Cu2TaHf in P-6m2, hexagonal, with the lattice vectors of TiTaCu2 by DFT-r2SCAN → mean NN distance 2.726 Å, mean bond length between the Hf site and its 12 nearest neighbours 2.778 Å
ordered In0.5Ga0.5N in P3m1, trigonal by HSE06@PBE → computed energy gap 1.37 eV [measured: In0.5Ga0.5N (alloy, wurtzite, P63mc): band gap = 1.75 eV (film, 295 K, optical absorption)]
ordered Mo0.5W0.5Si2 in Cmmm, orthorhombic by PET-OMat-S (machine-learned potential) → wavenumber of the lowest-lying optical phonon at the Brillouin zone centre (negative if imaginary) 182.2 cm-1
L12 SnPt3 in Pm-3m, cubic, 2 GPa by revPBE → electronic density of states near the Fermi level (within about 0.2 eV) 0.288 states/eV per atom, average Fermi velocity 3.155 10⁵ m/s
MoTa2C3 in P-3m1 by DFT-PBEsol → C33 557.3 GPa, C44 263.5 GPa, isotropically averaged Drude plasma energy 6.336 eV, bare in-plane plasma frequency ω_p,ab 6.313 eV, intraband plasma energy for polarisation parallel to the c axis 6.381 eV, ⟨ρλ⟩ (orientational average) 8.116 10⁻¹⁶ Ω m²
rocksalt KBr in Fm-3m, cubic by DFT-r2SCAN → orientationally averaged effective hole mass (harmonic average) 1.412 m₀
γ-AlTi, [110] axis strained uniaxially by +1% by DFT-PBEsol → lattice constant a 2.803 Å, c 4.029 Å, ρ 3.926 g/cc, mean NN distance 2.803 Å, minimum first-shell coordination distance d_min of Al 2.803 Å, longest Al–X distance (X = first-shell neighbor) 2.836 Å [measured: AlTi (tetragonal P4/mmm): a = 2.831, c = 4.067 Å (phase in multiphase Ta-doped Ti-Al alloy, XRD Rietveld refinement); unstrained AlTi (γ, tetragonal, P4/mmm): density = 3.84 g/cm³]
ordered Zr0.5Ti0.5O2 in I41/amd, tetragonal by PET-OMAD-S (machine-learned potential) → Voigt–Reuss–Hill shear modulus 54.95 GPa, E_VRH 150.6 GPa, C11 328.1 GPa, C12 106.5 GPa, C13 132.0 GPa, C33 356.4 GPa [measured: Zr0.5Ti0.5O2 (alloy, Pbcn): Young's modulus = 161 GPa (impulse excitation on ceramics of several porosities)]
tetragonal LaC2, (001)-plane biaxial strain: +1.2% by WC → computed energy gap 0.00 eV [measured: unstrained LaC2 (I4/mmm): band gap = 0 eV (a metal, no gap)]
TaYSe4 in P2/c, monoclinic by DFT-PBEsol → computed energy gap 0.46 eV
AlTa in P-3m1, trigonal by SCAN → computed energy gap 0.00 eV [measured: AlTa (phase not stated): band gap = 0 eV (metallic, no gap)]
ordered Hg0.5Zn0.5S in P3m1, trigonal by DFT-PBEsol → mean atomic volume 22.1 Å³ per atom
rocksalt NaBr by WC → effective mass of electrons 0.31 m₀
zincblende AlAs, +1.6% (111) biaxial strain, out-of-plane dimension fixed by DFT-PBE → effective mass of electrons 0.33 m₀ [measured: unstrained AlAs (zinc blende, F-43m): electron mass = 0.71 m_e (density-of-states)]
SiC in Imm2, orthorhombic by r2SCAN+rVV10 → formation enthalpy 0.17 eV atom⁻¹ [measured: SiC (cubic, F-43m): formation enthalpy = -66.9 kJ/mol, or -0.347 eV/atom (298 K)]
trigonal Mg3Sb2, [11-20] axis strained uniaxially by -1.5% by DFT-PBEsol (remark: without LO-TO splitting) → top zone-centre optical mode 247 cm-1
ordered Sc0.5Al0.5N in P-4m2, tetragonal, (001)-plane biaxial strain: -2.4% by PBEsol on HSE06 bands + SOC (remark: doubtful) → electron mobility (directional average, 300 K) 236.3 cm²/(V s), μ_n (∥ strain plane, avg., 300 K) 252.7 cm²/(V s), electron mobility perpendicular to the strained plane at room temperature 203.5 cm²/(V s), orientation-averaged mobility of holes at room temperature 52.66 cm²/(V s), ⟨μ_h⟩ in the strained plane (300 K) 28.96 cm²/(V s), hole mobility perpendicular to the strained plane at room temperature 100.1 cm²/(V s)
AlB2-type YB2 in P6/mmm, -1.5% biaxial strain in the (10-10) plane by DFT-PBE → electronic density of states near the Fermi level (within about 0.2 eV) 0.317 states/eV per atom, average Fermi velocity 5.993 10⁵ m/s
NaCl-type CsF by DFT-r2SCAN → orientationally averaged effective hole mass (harmonic average) 1.966 m₀
rocksalt NbC, [001] axis strained uniaxially by -0.75% by DFT (LDA) → mean atomic volume 10.8 Å³ per atom [measured: unstrained NbC (Fm-3m): volume = 11.16 Å³/atom (diffraction)]
B2PSb in R3m, rhombohedral, (0001)-plane biaxial strain: +3% by DFT-PBEsol → mean atomic volume 15.4 Å³ per atom
alpha-Ti in P63/mmc by DFT-PBEsol → average Fermi velocity 2.690 10⁵ m/s, Voigt–Reuss–Hill shear modulus 44.92 GPa, E_VRH 119.7 GPa, C11 178.8 GPa, C12 91.91 GPa, C13 82.35 GPa [measured: shear modulus = 44.8 GPa (99.0% Ti), Young's modulus = 103 GPa, C11 = 162.4 GPa (hcp, single crystal, 298 K), C12 = 92 GPa (hcp, single crystal, 298 K), C13 = 69 GPa (hcp alpha, single crystal, ultrasonic)]
fcc In by DFT-PBEsol → mean atomic volume 25.6 Å³ per atom [measured: In (I4/mmm): volume = 26.02 Å³/atom (diffraction)]
VTaC2 in P-3m1, trigonal by DFT-PBEsol → B_0 302 GPa